Simulation summary

| Compound | Space group | Case | experiment | Theory | Remark | Result |
|---|---|---|---|---|---|---|
| copper monoxide(101) | P42/mmc, #131 | thickness t = 7.7 Å | - | RPBE | doubtful: it includes the strain energy of another functional's geometry | E_surf 0.73 J/m² |
| Co1 Cu1 Si4 | R-3m, #166 | - | - | PBEsol | - | DOS within ~0.4 eV of E_F 0.286 states/eV per atom |
| Cd3 Hg1 Se8 Zn4 | R3m, #160 | - | - | r²SCAN+rVV10 | - | m_e* 0.08 m_0 |
| Al2 La1 O6 Y1 | R32, #155 | substitutional cadmium on the aluminum site, 1 out of 8 | - | PBE | doubtful: it includes the strain energy of another functional's geometry | ΔE_sub 8.02 eV |
| Bi1 Sb3 Te6 | Pm, #6 | - | - | LDA | doubtful: it includes the strain energy of another functional's geometry | enthalpy of formation -0.12 eV atom⁻¹ |
| Ge1 Ni6 Si1 | P4/mmm, #123 | - | - | PBE | - | theoretical bandgap 0.00 eV |
| Cd5 Cu2 | P63/mmc, #194 | neutral missing copper atom (12-fold site), 28-atom simulation cell | - | PBE | - | average displacement of first-nearest-neighbor atoms away from the defect site -0.006 angstrom; maximum change in position of a host atom 0.245 angstrom |
| Mo1 Si6 W2 | Immm, #71 | - | - | PBE | - | DOS within ~0.4 eV of E_F 0.134 states/eV per atom |
| Ruddlesden-Popper Ba2ZrO4 | - | neutral missing barium atom, relative to the pure elements, supercell of 35 atoms | - | PET-OMat-S (machine-learned potential) | - | E_f 7.25 eV |
| zinc-blende ZnS | F-43m | - | longitudinal speed of sound 5.51 km/s (β), transverse speed of sound 2.78 km/s (from the shear modulus and density), Debye temperature 315 K (zincblende) | PBE | - | isotropic aggregate V_P 5.342 km/s; transverse elastic wave velocity in the polycrystal 2.880 km/s; θ_D^el 351.6 K |
| La2ScInO6 | P21/c | - | - | PBE | - | directional harmonic mean hole mass ⟨1/m_h*⟩⁻¹ 1.281 m_0 |
| gallium mononitride | - | - | band gap 3.39 eV (2H, direct) | HSE06@PBE | - | theoretical min. direct gap 2.918 eV |
| tetragonal zirconium(IV) oxide(100) | - | thickness t = 10.8 Å | ZrO2 (phase not stated): electron affinity 2.4 eV | r²SCAN | - | electron affinity χ 2.06 eV |
| Pd1 Pt1 Zn2(110) | Cmcm, #63 | thickness t = 10.4 Å | - | PBEsol | - | E_surf 1.82 J/m² |
| Ge3 Si1 | P-4m2, #115 | - | - | PET-OMat-S (machine-learned potential) | - | θ_D^el 380.8 K |
| Bi1 S3 Sb3 Te3 | Cm, #8 | - | - | PBE+D3(BJ) | - | m_e* 0.21 m_0 |